monoclinic Hg₃Cd₄SeTe₆ (No. 8) by PBE+D3 -> formation energy -0.3 eV/atom
cubic BZO, at 8 GPa, starting from the Amm2 structure by rigid-ion Morse (force field) -> enthalpy difference with respect to the Pm3̄m structure 0.00 meV per atom
fergusonite YNbO4 (C2/c) by r²SCAN+rVV10 -> calculated bandgap 4.0 eV; vs observed: band gap = 4.1 eV (powder, absorption edge and luminescence excitation)
hexagonal W₂TaReS₈ (No. 187), uniaxial [112̄0] strain of +2%, laterally clamped by PBE+D3(BJ) -> density of states within about 0.4 eV of the Fermi energy 0.354 states/eV per atom, spin polarization ratio near the Fermi energy 10.68 %, maximum local spin moment 0.355 μB, strain energy per atom 4.085 meV per atom, uniaxial stress σ (positive in tension) 3.542 GPa
tetragonal Sr₂CaTi₃O₉ (No. 123), under 4.5 GPa by DFT-LDA -> calculated E_g^dir 2.217 eV
monoclinic Zn₂GaAl₃O₈ (No. 8) by GGA-PBE -> formation energy -2.3 eV/atom
rhombohedral V₃Pd₅Pb₂ (No. 166) by GGA-PBE -> a-axis lattice constant 4.561 Å, length of lattice vector c 57.12 Å
monoclinic Ga₅AlAs₆ (No. 8) by GGA-PBE -> directional harmonic mean hole mass ⟨1/m_h*⟩⁻¹ 0.065 m0
Ni4SiGe3 (Pm) by r2SCAN meta-GGA -> volume 13 Å³ per atom
MgCu2HfO4 (P-6m2) by GGA-PBE -> volume 12 Å³ per atom
monoclinic Mg₂Zn₃O₅ (No. 8), (001) biaxial strain, ε = -0.5% by AM05 -> average electron effective mass 0.25 m0
LaIr3GeSi (P63/mmc) by PET-OMat-S (machine-learned potential) -> formation energy -0.8 eV/atom
orthorhombic La₄N₂Se₃ (No. 58), in the La₄N₂S₃ lattice by MACE-MPA-0+D3(BJ) (machine-learned potential) (remark: doubtful: it relaxed to a cell whose proportions differ from the given one's by over 8%) -> lowest ω_opt(Γ) (< 0 if imaginary) 26.26 cm-1
monoclinic LaScAlBiO₆ (No. 6) by GGA-PBEsol -> calculated E_g^dir 2.051 eV
tetragonal LiCa₂LaTi₄O₁₂ (No. 139) by DFT-LDA (remark: without LO-TO splitting) -> highest-frequency Γ mode without LO–TO splitting 898 cm-1
trigonal InBN₂ (No. 156) by LAK -> directional harmonic mean hole mass ⟨1/m_h*⟩⁻¹ 0.414 m0
tetragonal HfZrN₂ (No. 123), under 9 GPa by GGA-PBEsol -> lowest ω_opt(Γ) (< 0 if imaginary) 183.3 cm-1
HgSnSeTe (R3m) by GGA-PBE -> density of states within about 0.2 eV of the Fermi energy 0.393 states/eV per atom
Pb2ZrTiO6 (Fm-3m) by AM05 -> calculated bandgap 2.3 eV
Sr2ZrTiO6 (Amm2), at 4 GPa by SevenNet-l3i5+D3(BJ) (machine-learned potential) -> volume 13 Å³ per atom
monoclinic Cd₂Mn₂SeTe₃ (No. 8), (001) biaxial strain, ε = +4.5% by GGA-PBEsol -> longest Cd–X distance (X = first-shell neighbor) 2.845 Å, strain component in the direction normal to (001) -5.995 %
calcite-type ferric borate, uniaxial [0001] strain of +1.6%, laterally clamped by r2SCAN meta-GGA (remark: not the ground state) -> maximum local spin moment 4.213 μB, strain energy per atom 1.446 meV per atom, uniaxial stress σ (positive in tension) 3.793 GPa; vs observed: unstrained FeBO3 (R-3c): ordered moment = 4.7 μB (for Fe, 77 K)
rhombohedral Rh₃Cu₃Al₂ (No. 166) by GGA-PBE -> density of states within about 0.2 eV of the Fermi energy 0.734 states/eV per atom
tetragonal hafnium germanate (HfGeO₄) (No. 115), under 3 GPa by PBE0@PBE -> calculated bandgap 3.5 eV